Simulation summary

Formula  Space group  Case  Method  Volume [Å³ per atom]  measured
orthorhombic K₅Fe₃Cl₁₂  No. 42  -  r2SCAN+U+rVV10  27  -
monoclinic Ca₂PdGe₂  No. 12  -  DFT-r2SCAN  22  -
IrTeBr  P21/m  -  r2SCAN+D4  25  -
Eu2Lu4Al5  I4/mmm  -  DFT-r2SCAN  24  -
monoclinic MgGe₂F₆  No. 15  -  DFT-PBE  21  -
cubic YRhTe  No. 216  -  DFT-r2SCAN  23  -
tetragonal KSrCrF₆  No. 82  -  r2SCAN+U  14  -
tetragonal MnGa₂  No. 123  -  DFT-PBE  15  -
NdAu5As2  P21/m  -  DFT-r2SCAN  20  -
tetragonal TiMnFe₄Si₂  No. 123  -  DFT-PBE  11  -
tetragonal HfIrPd₂  No. 123  -  DFT-r2SCAN  16  -
Ba2YBiO6  C2/m  -  DFT-r2SCAN  16  Ba2YBiO6 (Fm-3m): volume = 15.73 Å³/atom (diffraction)
rhombohedral Ti₂B₂N  No. 166  non-spin-polarized  DFT-PBE  9  -
tetragonal Ni₄O₅  No. 87  -  DFT-r2SCAN  10  -
rhombohedral BaCl₃  No. 166  -  DFT-PBE  27  -
tetragonal NiCoMnF₆  No. 102  -  r2SCAN+U  12  -
tetragonal ordered Mg₀.₅Zn₀.₅Pt  No. 123  -  DFT-r2SCAN  15  -
trigonal BiTiRuO₆  No. 149  -  DFT-r2SCAN  13  -
ScBeGe  P63/mmc  -  DFT-r2SCAN  16  -
cubic CsK₂YF₆  No. 216  -  DFT-r2SCAN  20  -
rhombohedral YCrAs₂  No. 166  -  DFT-PBE  20  -
orthorhombic Li₅TlS₄  No. 25  -  DFT-r2SCAN  19  -
tetragonal NbNi₄Ga₃  No. 123  -  DFT-PBE  13  -
rhombohedral Mn₂FeCr₃O₈  No. 166  -  r2SCAN+U  11  -